First-principles data

| crystal | space group | case | observed | method | remark | result |
|---|---|---|---|---|---|---|
| monoclinic Ga$_2$PAs | Cm, #8 | (010) biaxial strain, ε = +3% | unstrained Ga2PAs (alloy, F-43m): band gap = 2.0 eV (300 K) | DFT-HSE06 | - | calculated E$_g$ 1.4 eV |
| tetragonal Sc$_2$CoGa | P4/mmm, #123 | - | - | DFT-HSE06 | - | net magnetic moment μ 0.3 Bohr magnetons per atom |
| tetragonal AuCd$_2$GaS$_4$ | I$\bar{4}$2m, #121 | constrained to the AgCd$_2$GaS$_4$ lattice | - | DFT-HSE06 | - | mean NN distance 2.396 Å; mean distance d$_{avg}$ of the 4 nearest atoms from the Au site 2.563 Å |
| trigonal WRe$_2$S$_2$Se$_2$Te$_2$ | P3m1, #156 | - | - | DFT-HSE06 | - | calculated E$_g$ 0.0 eV |
| rhombohedral Al$_6$Si$_5$ | R$\bar{3}$c, #167 | constrained to the Al$_6$Ge$_5$ lattice | - | DFT-r2SCAN | - | mean NN distance 2.498 Å; avg. 1NN shell distance (Si site) 2.561 Å |
| orthorhombic strontium stannate | Imma, #74 | at a pressure of 7.5 GPa | SrSnO3 (Pnma) at ambient pressure: volume = 13.07 Å³/atom (diffraction) | rigid-ion Morse (force field) | - | cell volume per atom 13 Å3/atom |
| rhombohedral Y$_5$N | R$\bar{3}$m, #166 | - | - | PET-OMAD-S (machine-learned potential) | - | cell volume per atom 25 Å3/atom |
| tetragonal ZrIn$_2$Ga | I4/mmm, #139 | - | - | DFT-HSE06 | - | wavenumber of the lowest-lying optical phonon at the Brillouin zone centre (negative if imaginary) 88.28 cm-1 |
| ZrSeTe | C2/m | -1.6% uniaxial strain along [010] | - | rev-vdW-DF2 | - | cell volume per atom 27 Å3/atom |
| monoclinic U$_2$CoS$_5$ | C2/c, #15 | +4.5% biaxial strain in (001), no Poisson relaxation | - | HISS | - | net magnetic moment μ 0.6 Bohr magnetons per atom |
| Bi2O3 | R3m | - | Bi2O3 (bismite, P21/c): density = 9 g/cm³ | HSE06+D3 | - | mass per unit volume 8.199 g/cm³; mean NN distance 2.139 Å; a-axis lattice constant 6.562 Å; cell length c 7.591 Å; mean distance d$_{avg}$ of the 3 nearest atoms from the Bi site 2.215 Å |
| SrCuBr4 | I4/mcm | - | - | DFT (LDA) | doubtful: it includes the strain energy of another functional's geometry | heat of formation -1.5 eV atom⁻¹ |
| Cu2CdSiS2Se2 | C2 | - | - | DFT-r2SCAN | - | electron effective mass 0.16 m0 |
| C2H8IN | C2/m | - | - | DFT (LDA) | - | electron effective mass 0.79 m0 |
| 2H-niobium disulfide | - | - | - | GFN1-xTB (tight binding) | doubtful: it relaxed to a cell whose proportions differ from the given one's by over 8% | cell volume per atom 16 Å3/atom |
| delta-Al$_3$Ni$_2$ | P$\bar{3}$m1, #164 | shear strain of +1.5% between the [1$\bar{1}$00] and [0001] directions | - | HSE12 | - | calculated E$_g$ 0.0 eV |